Pt; DFT (PBE); K0: 251 GPa; vs lab value: bulk modulus = 282.7 GPa (fcc, 300 K)
cubic BaSnO3; MACE-MPA-0 (machine-learned potential); K0: 133 GPa; vs lab value: bulk modulus = 178 GPa (cubic perovskite, powder, high-pressure x-ray diffraction)
ScAlAs2 (R3m, no. 160); PET-OMat-S (machine-learned potential); K0: 57 GPa
Ti2IrPdSi4 (Pm); PET-OMat-S (machine-learned potential); K0: 154 GPa
BAlN2 (P-4m2, no. 115); DFT (PBEsol); K0: 269 GPa
GeZrCSn (P3m1, no. 156); PET-OMat-S (machine-learned potential); K0: 85 GPa
Li2VTe2 (P-4m2, no. 115); PET-OMat-S (machine-learned potential); K0: 24 GPa
B2 HfRu; DFT (PBEsol); K0: 213 GPa
Ag11CuSn4 (Pm); SevenNet-0 (machine-learned potential); K0: 74 GPa
Sc3Al2InN6 (P1), P1 order; PET-OMAD-S (machine-learned potential); K0: 176 GPa
KVH3 (Pm-3m, no. 221); PET-OMat-S (machine-learned potential); K0: 48 GPa
AgNi (P3m1, no. 156); MACE-MPA-0 (machine-learned potential); K0: 115 GPa
Cu; DFT (PBE) (remark: doubtful); K0: 150 GPa; vs lab value: bulk modulus = 140 GPa (fcc)
Bi2Te3 (R-3m, no. 166); PBE+D3(BJ); K0: 38 GPa; vs lab value: bulk modulus = 37.4 GPa (at room temperature)
LiRhZn2 (Fm-3m); DFT (PBEsol); K0: 119 GPa
Al2Se2ClBr (Pmm2); PBE+D3(BJ); K0: 30 GPa
Bi3Sb (Pm, no. 6); DFT-LDA; K0: 41 GPa
CaB6 (Pm-3m, no. 221), on the lattice of LaB6; DFT (PBEsol); K0: 152 GPa; vs lab value: unstrained CaB6 (Pm-3m): bulk modulus = 170 GPa (powder, synchrotron XRD in a diamond anvil cell at room temperature)
Ga2PAs (P-4m2), on the lattice of In2PAs; DFT (PBEsol); K0: 25 GPa
HfZr (R-3m, no. 166); r2SCAN meta-GGA; K0: 97 GPa
HgSrN (P42/mmc, no. 131); DFT (PBE); K0: 50 GPa
LiNb2O5 (Cmmm, no. 65); DFT (PBEsol); K0: 191 GPa
CdHgSe2 (P3m1, no. 156); PBE+D3; K0: 49 GPa
TiSi4C5 (I-4m2, no. 119); GFN1-xTB (tight binding); K0: 188 GPa